DFT results

Calculations on Ga₄PN₂Sb (#160) with r2SCAN (remark: doubtful: the cells may differ in a second way, such as a distortion that only some of them made, so their differences needn't come from the stated change; without LO-TO splitting) yield a highest-frequency Γ mode without LO–TO splitting of 701 1/cm. With PET-MAD-S 1.6 (machine-learned potential), we obtain for ordered WS₀.₅Se₁.₅ (#164) (remark: doubtful: it includes the strain energy of another functional's geometry) a ΔEf of -0.45 eV/atom. Calculations on Bi₂BaS₄ (#166) with rVV10 yield an incompressibility of 40 GPa. Calculations on CuAg₂SbTe₄ (#121) with PBEsol yield an incompressibility of 51 GPa. Calculations on Ni₂ZrSi₂ (#139) (-2.25% biaxial strain in the (110) plane) with optB86b-vdW yield a DOS within ~0.2 eV of EF of 0.560 states/eV per atom, an E(ε) − E(0) of 14.26 meV per atom and an average in-plane stress (tensile positive) of -7.375 GPa. With PBEsol, we obtain for GaPtRh₂ (#123) a volume of 14.0 Å³/atom. Calculations on NaICl₂ (#15) (+2% biaxial strain in the (001) plane, other dimensions held) with PBEsol yield an E(ε) − E(0) of 2.225 meV per atom and an average in-plane stress (tensile positive) of 0.562 GPa. Calculations on Ga₂AlInAs₄ (#38) with DD-r2SCANH yield a calculated energy gap of 1.29 eV. With HSE06, we obtain for TaRuCo (P63/mmc) (at 6 GPa) a volume of 13.2 Å³/atom. Calculations on ZrScN₂ (#123) (-1% uniaxial strain along [110]) with optPBE-vdW yield a softest optical mode frequency at q = 0 (negative if unstable) of 234.0 1/cm. Calculations on ramsdellite TiO2 (Pnma) (at 20 GPa) with PBEsol+U yield a volume of 8.9 Å³/atom. In experiments on TiO2 (Pnma) at ambient pressure, the volume is 11.43 Å³/atom (diffraction). Calculations on LaInF6 (R-3) with MGGAC yield a calculated energy gap of 7.45 eV. Calculations on Zn4Se3Te (P3m1) with PBEsol+D3(BJ) yield a hole conductivity effective mass (directional harmonic mean) of 0.234 mₑ. Calculations on CdK₄P₂ (#166) (on the lattice of K4CdAs2) with WC (remark: doubtful) yield a hole conductivity effective mass (directional harmonic mean) of 2.131 mₑ. Calculations on NiPt₃Zr₄Ge₄ (#160) (on the lattice of Ti4Pt3NiGe4) with HSE06 yield a calculated energy gap of 1.32 eV. Calculations on V2Mn (I4/mmm) (-0.5% biaxial strain in the (110) plane) with PBEsol yield a volume of 11.8 Å³/atom. With r2SCAN, we obtain for PtLiRbF₆ (#149) a volume of 16.5 Å³/atom. With r2SCAN+SOC, we obtain for Nb2Ge3 (I4/mmm) (on the lattice of W2Ge3) a DOS within ~0.2 eV of EF of 0.432 states/eV per atom. With PBEsol, we obtain for Mg₂K₂PSb (#99) a ΔEf of -0.60 eV/atom. With PBE0, we obtain for MgCd₂S₂Te (#156) a calculated minimum direct energy gap of 1.706 eV. With PBEsol, we obtain for Ru₂YGeP (#107) a product of resistivity and electron mean free path in the ab plane of 20.24 10⁻¹⁶ Ω m², a ρ × λ parallel to the c axis of 9.368 10⁻¹⁶ Ω m², a polycrystalline Poisson's ratio ν (Hill average) of 0.268, a polycrystalline longitudinal sound velocity of 6.000 km s⁻¹, a transverse wave speed cT in a polycrystalline solid of 3.377 km s⁻¹ and a Debye temperature from elastic constants of 441.6 K. Calculations on RbKAuAs (P21/m) (-1.5% biaxial strain in the (010) plane) with r2SCAN (remark: without LO-TO splitting) yield a highest-frequency Γ mode without LO–TO splitting of 210 1/cm. With MS-PBEl, we obtain for ordered Ge₀.₂₅Si₀.₇₅ (#160) a volume of 20.9 Å³/atom. With r2SCAN, we obtain for Li3Mg2BiO6 (C2/m) a conduction-band effective mass of 0.61 mₑ.